Computed values

Task: estimate the r²SCAN+D3(BJ) result for VOF3 in P21/c.
Answer: average volume per atom 13.0 Å^3/atom
Experiment gives it a volume of 13.02 Å³/atom (183 K, diffraction).

Q: What does HSE06 hybrid DFT give for neutral Sc_Y in lanthanum yttrium scandium telluride La3Y2ScTe6 in C2/m (supercell of 36 atoms)?
A: The density of electronic states g(E) within roughly 0.4 eV on either side of the Fermi level is 0.550 states/eV per atom.